Ba2Si3O8 (No. 4) (+0.75% biaxial strain in the (001) plane) was studied in r²SCAN (remark: without LO-TO splitting), where its highest optical phonon frequency at Γ equals 1162 cm⁻¹.
Within PBEsol, ScNi2Ga (No. 63) (remark: without LO-TO splitting) is found to have a highest optical phonon frequency at Γ of 303 cm⁻¹.
SrPdZnAsSb (No. 129) was studied in PBEsol (remark: without LO-TO splitting), where its highest optical phonon frequency at Γ equals 198 cm⁻¹.
GdAsSO2 (Cm) was studied in SevenNet-l3i5 (machine-learned potential) (remark: without LO-TO splitting), where its highest optical phonon frequency at Γ equals 584 cm⁻¹.
ScCuF6 (No. 166) was studied in r²SCAN (remark: without LO-TO splitting), where its highest optical phonon frequency at Γ equals 624 cm⁻¹.
Within SevenNet-0 (machine-learned potential), Rh8Ag (No. 139) (remark: doubtful: it relaxed to a cell whose proportions differ from the given one's by over 8%; without LO-TO splitting) is found to have a highest optical phonon frequency at Γ of 223 cm⁻¹.
Cd6S2SeTe3 (No. 156) was studied in Stillinger-Weber (force field) (remark: without LO-TO splitting), where its highest optical phonon frequency at Γ equals 344 cm⁻¹.
Within PET-OMat-S (machine-learned potential), Ti5WC2 (No. 6) (remark: without LO-TO splitting) is found to have a highest optical phonon frequency at Γ of 721 cm⁻¹.
Pb2MgSn3S6 (No. 12) was studied in PET-MAD-S 1.6 (machine-learned potential) (remark: without LO-TO splitting), where its highest optical phonon frequency at Γ equals 328 cm⁻¹.
MoNi7 (P-6m2) was studied in PET-OMat-S (machine-learned potential) (remark: without LO-TO splitting), where its highest optical phonon frequency at Γ equals 282 cm⁻¹.
CdAlInS2Te2 (C2) was studied in PET-OMat-S (machine-learned potential) (remark: without LO-TO splitting), where its highest optical phonon frequency at Γ equals 418 cm⁻¹.
Within PBEsol, Cr4AgZnS8 (No. 216) (remark: without LO-TO splitting) is found to have a highest optical phonon frequency at Γ of 400 cm⁻¹.
Within rVV10, Pd3Sb2S8 (No. 164) (remark: without LO-TO splitting) is found to have a highest optical phonon frequency at Γ of 403 cm⁻¹.
Within r²SCAN+D3(BJ), C2H7N3O2 (P-1) (at 2 GPa) (remark: without LO-TO splitting) is found to have a highest optical phonon frequency at Γ of 3315 cm⁻¹.
ZnSe (No. 186) (-2.4% uniaxial strain along [11-20], other dimensions held) was studied in PBEsol (remark: without LO-TO splitting), where its highest optical phonon frequency at Γ equals 252 cm⁻¹. In experiments on unstrained ZnSe (zinc blende, F-43m), the highest zone-centre phonon is 205 cm⁻¹ (powder, 300 K, Raman scattering).
Within r²SCAN, Fe2CdSi (P4/mmm) (remark: doubtful: it relaxed to a cell whose proportions differ from the given one's by over 8%; without LO-TO splitting) is found to have a highest optical phonon frequency at Γ of 311 cm⁻¹.